## orthorhombic In2AlAs3 in Imm2, No. 44, (010) facet, 6.3 Å thick film
PBEsol results
computed band-gap energy: 0.37 eV

## orthorhombic MgGeN2 in Pna21, (100) surface, 11.0 Å film
PBEsol results
computed band-gap energy: 1.39 eV
experiment: MgGeN2 (Pna21): band gap = 4.28 eV (film, optical transmittance)

## monoclinic ordered ZnS0.5Se0.5 in Cm, No. 8
PBEsol results
computed band-gap energy: 1.56 eV

## rhombohedral Mg2SnSiO6 in R3, No. 146
PBEsol results
computed band-gap energy: 3.51 eV

## wurtzite AlAs in P6_3mc, No. 186, (10-10) facet, 6.9 Å thick film
HSE06 results
computed band-gap energy: 2.31 eV
experiment: bulk AlAs (F-43m): band gap = 2.16 eV (approximate)

## orthorhombic InGa2N3 in Cmc2_1, No. 36, (100) facet, 10.0 Å thick film
HSE06@PBE results
computed band-gap energy: 2.15 eV

## rhombohedral Cs2PtCl3I3 in R3m, No. 160, (11-20) facet, 8.0 Å thick film
PBE results
computed band-gap energy: 1.43 eV

## rhombohedral HfSiC2 in R3m, No. 160
PBEsol results
computed band-gap energy: 1.18 eV

## SnPbSSe, isolated sheet
HSE06 results
computed band-gap energy: 1.70 eV

## orthorhombic Cs2SnPbI6 in Pmn2_1, No. 31
r2SCAN results
computed band-gap energy: 2.48 eV
experiment: Cs2SnPbI6 (alloy, Pnma): band gap = 1.35 eV (film, optical absorption onset)

## tetragonal SrFe2As2 in I4/mmm, No. 139
PBE results
remark: doubtful
computed band-gap energy: 0.00 eV

## cubic LaIn3 in Pm-3m, No. 221
revPBE results
computed band-gap energy: 0.00 eV
experiment: band gap = 0 eV (a metal, no gap)

## trigonal ordered Ge0.75Si0.25 in P3m1, No. 156, (11-20) facet, H-terminated 7.9 Å slab
PBEsol results
computed band-gap energy: 1.37 eV

## Tl2O in R-3m, sheet, 2 layers
optB86b-vdW results
computed band-gap energy: 1.00 eV

## tetragonal In3P2As in I-4m2, No. 119, (100) facet, 6.4 Å thick film
HSE06 results
computed band-gap energy: 1.22 eV

## zinc-blende CdTe in F-43m, (110) surface, 11.6 Å film
HSE06 results
computed band-gap energy: 2.14 eV
experiment: bulk CdTe (F-43m): band gap = 1.44 eV